First-principles data

| Crystal | Symmetry | Theory | Volume [Å³/atom] | measured |
|---|---|---|---|---|
| AgVO4 | P-1, no. 2 | r²SCAN+U | 12 | - |
| V3MoN5 | P63mc | r²SCAN | 9 | - |
| NaTi6O12 | C2/m, no. 12 | r²SCAN | 12 | - |
| TlTa6S4 | Pmc2_1, no. 26 | r²SCAN | 21 | - |
| BiSnTe3 | R3m, no. 160 | r²SCAN+rVV10 | 33 | - |
| CdSn3Se7 | R-3, no. 148 | r²SCAN+rVV10 | 27 | - |
| Ti2Ru2PtTe | I4/mmm, no. 139 | r²SCAN | 19 | - |
| Nd4Sm2O9 | C2/m, no. 12 | r²SCAN | 16 | - |
| KTaW2Si6N12 | P-62m, no. 189 | r²SCAN | 12 | - |
| Zr3Ti3W4Se6S14 | P3 | r²SCAN+rVV10 | 21 | - |
| Pb2Y4N3 | P-3m1 | r²SCAN | 19 | - |
| Sc4Hf3O12 | P-1, no. 2 | r²SCAN | 12 | - |
| BaLaPd2As2O2 | Pmma | r²SCAN | 21 | - |
| Hf4Nb2Pt6In4SnSb | C2, no. 5 | r²SCAN | 21 | - |
| ZrIBr2 | Pmmn, no. 59 | r²SCAN+rVV10 | 34 | - |
| LiCa2ZnN | P4/mmm, no. 123 | r²SCAN | 20 | - |
| CsPt2Se3 | R-3m | r²SCAN | 29 | - |
| SrIr2BeB | P4/mmm | GGA-PBEsol | 17 | - |
| Ca2MgMoO6 | P21/c | r²SCAN | 11 | - |
| Tl3CuBr6 | P2_1/c, no. 14 | r²SCAN+U+rVV10 | 29 | - |
| Sc2Zr5GeSe14 | P-1, no. 2 | r²SCAN | 27 | - |
| Na12(CN2)5 | C2/m, no. 12 | r²SCAN+rVV10 | 14 | - |
| CeCo3B2 | P6/mmm, no. 191 | r²SCAN | 11 | volume 11.23 Å³/atom (diffraction) |
| Ca4Bi4UO13 | P4/m, no. 83 | r²SCAN+rVV10 | 20 | - |
| Li7NbO6 | R3, no. 146 | r²SCAN | 9 | - |
| BaZn3S4 | P3_121, no. 152 | r²SCAN+rVV10 | 22 | - |
| Re3TcC2 | Pmn21 | GGA-PBEsol | 11 | - |
| Hf6Sn3C4 | P63/mmc | GGA-PBEsol | 16 | - |
| BiMg6ScO9 | P2_1/m, no. 11 | r²SCAN+U | 12 | - |
| Be3MoN4 | Pmn2_1, no. 31 | r²SCANh | 9 | - |
| ZnBeS2 | Cm | r²SCAN | 17 | - |
| Ca2HgAl | Fm-3m, no. 225 | r²SCAN | 26 | - |